DFT results

crystal & symmetry & experimental value & functional & V/N [Å³/atom] \\
\hline
BaIn₄Sn₂ & P4₂/mnm & - & r2SCAN & 30.3 \\
C6H6AgClN4O4 & P-1 & volume = 11.52 Å³/atom (298 K, diffraction) & r²SCAN+rVV10 & 10.8 \\
MgRhPuO₆ & P3̄1c & - & r2SCAN & 11.6 \\
ErCuW₂O₈ & P2/c & - & r2SCAN & 12.0 \\
NaOsF₆ & Fm3̄m & - & r2SCAN & 17.9 \\
SrSO4 & P21/c & SrSO4 (Pnma): volume = 12.78 Å³/atom (diffraction) & r2SCAN & 13.3 \\
Rb2Np2ZrS6 & C2/m & - & r²SCAN+rVV10 & 29.1 \\
SrCu(SO₄)₂ & P1̄ & - & r2SCAN & 11.8 \\
Fr2KMn2F7 & I4/mmm & - & r²SCAN+U & 18.2 \\
Co2FeSnO6 & R3 & - & r²SCAN+U & 10.3 \\
SrHgCdF₆ & P3̄1c & - & r2SCAN & 17.0 \\
Mn₂Si & Pnma & - & r2SCAN & 12.4 \\
VFe₆Si₅ & Immm & - & r2SCAN & 10.5 \\
Sr₄Rh₉Ga₅ & R3̄m & - & r2SCAN & 18.1 \\
Hf2PtCu3 & P4mm & - & r2SCAN & 15.5 \\
SrPt₃Ga₄ & P4/mmm & - & r2SCAN & 19.1 \\
Zr₂MnSi₂ & C2/m & - & r2SCAN & 16.8 \\
Ni5Ga2Ge & I4/mmm & - & r2SCAN & 11.5 \\
Ni₄GaGe & Pmc2₁ & - & r2SCAN & 11.4 \\
L12 Hf₃Al & - & - & r2SCAN & 20.1 \\
C₂₃H₃₀O₉ & P1 & - & r²SCAN+rVV10 & 8.8 \\
Cr6RhIr5 & Immm & - & r2SCAN & 13.6 \\
ordered Hf₀.₅Ti₀.₅NiCuAl & P4̄m2 & - & r2SCAN & 13.5 \\
NbPt₂Cu & P4/mmm & - & r2SCAN & 14.8 \\